{"formula": "MgV2O5", "sg": "#63", "case": "+1.12% shear strain between [001] and [100]", "xc": "DFT-HSE06", "calculated band gap [eV]": 3.48}
{"formula": "VTeS", "sg": "#10", "case": "no spin", "xc": "DFT (LDA)", "N(E) within ~0.4 eV of EF [states/eV per atom]": 0.698}
{"formula": "LaYScGaC", "sg": "#47", "case": "-0.8% biaxial strain in the (001) plane", "xc": "DFT-r2SCAN", "N(E) within ~0.4 eV of EF [states/eV per atom]": 0.441, "strain energy [meV atom⁻¹]": 1.563, "avg. in-plane stress (+ = tension) [GPa]": -1.317}
{"formula": "ZrCoNi", "sg": "#63", "xc": "DFT-PBEsol", "compression modulus [GPa]": 187}
{"formula": "Na2O8IBr", "sg": "#119", "xc": "MACE-MPA-0+D3(BJ) (machine-learned potential)", "remark": "doubtful: it relaxed to a cell whose proportions differ from the given one's by over 8%", "lowest zone-center optical phonon frequency (negative if imaginary) [cm^-1]": -110.6}
{"formula": "AmO2", "sg": "Fm-3m", "xc": "r²SCAN-L", "largest local spin magnetic moment μ_spin [Bohr magnetons]": 5.251}
{"formula": "SrZrTi2O7", "sg": "#5", "xc": "optB88-vdW", "remark": "doubtful", "directionally averaged hole effective mass (harmonic mean) [m_0]": 3.106}
{"formula": "Y2RuCo3", "sg": "#166", "xc": "PBEsol+DMFT", "largest long-lived d-shell local moment in the paramagnetic state [Bohr magnetons]": 0.383, "largest unscreened (instantaneous) d-shell local moment [Bohr magnetons]": 1.514, "m*/m_band": 1.566}
{"formula": "Mg2ZrSnN4", "sg": "#10", "xc": "MS-PBEl", "remark": "doubtful", "average electron effective mass [m_0]": 0.21}
{"formula": "IrNi3Ag4", "sg": "#160", "xc": "DFT-r2SCAN", "remark": "doubtful", "formation energy [eV/atom]": 0.28}
{"formula": "Co3Pt5", "sg": "#25", "xc": "MS0", "N(E) within ~0.2 eV of EF [states/eV per atom]": 0.869, "spin polarisation of the electronic states near the Fermi level [%]": -9.92, "largest local spin magnetic moment μ_spin [Bohr magnetons]": 2.094}
{"formula": "TaRu4Ge3", "sg": "#139", "xc": "GAM", "atomic volume [Å³/atom]": 14.2}
{"formula": "Hf3ZrCN2", "sg": "#160", "case": "+4.5% uniaxial strain along [11-20]", "xc": "DFT-r2SCAN", "calculated band gap [eV]": 0.00}
{"formula": "Hg8Ge", "sg": "I4/mmm", "case": "on the lattice of Au8Ge", "xc": "DFT-r2SCAN", "remark": "doubtful", "N(E) within ~0.2 eV of EF [states/eV per atom]": 0.254}
{"formula": "SrPdZnAsSb", "sg": "P4/nmm", "xc": "vdW-DF", "calculated band gap [eV]": 0.00}
{"formula": "C4H8N2O2Se", "sg": "#2", "case": "-3% uniaxial strain along [010]", "xc": "HSE06+D3", "longest center-to-vertex distance in the Se coordination polyhedron [Å]": 1.930, "strain averaged over the two transverse directions [%]": 1.035}
{"formula": "ScRhH6", "sg": "#166", "case": "on the lattice of YRhH6", "xc": "DFT-PBEsol", "C11 [GPa]": 114.9, "C12 [GPa]": 26.48, "C13 [GPa]": 28.26, "C33 [GPa]": 114.4, "C44 [GPa]": -1.84}
{"formula": "MnCr2SiSe6", "sg": "#146", "case": "+1% biaxial strain in the (0001) plane", "xc": "MS-PBEl", "largest local spin magnetic moment μ_spin [Bohr magnetons]": 4.366}
{"formula": "chalcopyrite CuAlS2", "sg": "I-42d", "xc": "DFT-HSE06", "average electron effective mass [m_0]": 0.23, "measured": "electron mass = 0.12 m_e (single crystal, exciton reflectivity analysis)"}
{"formula": "strontium aluminum niobate", "sg": "#123", "case": "P4/mmm order with 67% unlike pairs", "xc": "vdW-DF2", "remark": "doubtful: it includes the strain energy of another functional's geometry", "energy per atom referenced to the Fm-3m atomic arrangement [meV atom⁻¹]": 39.30}
{"formula": "W3Co2Al3", "sg": "P-62m", "case": "+2.4% biaxial strain in the (11-20) plane", "xc": "SOGGA", "atomic volume [Å³/atom]": 14.3}
{"formula": "lanthanum yttrium oxide", "sg": "#187", "case": "-0.8% biaxial strain in the (0001) plane", "xc": "DFT-r2SCAN", "atomic volume [Å³/atom]": 20.4}
{"formula": "stannite Cu2CdSnS4", "sg": "I-42m", "case": "+1% uniaxial strain along [100], other dimensions held", "xc": "r²SCANh", "calculated lowest direct bandgap [eV]": 1.012, "measured": "unstrained Cu2CdSnS4 (tetragonal, I-42m): band gap = 1.38 eV"}
{"formula": "half-Heusler MgCuSb", "sg": "F-43m", "case": "+1.5% biaxial strain in the (001) plane", "xc": "DFT-PBEsol", "atomic volume [Å³/atom]": 19.9, "measured": "unstrained MgCuSb (F-43m): volume = 19.55 Å³/atom (diffraction)"}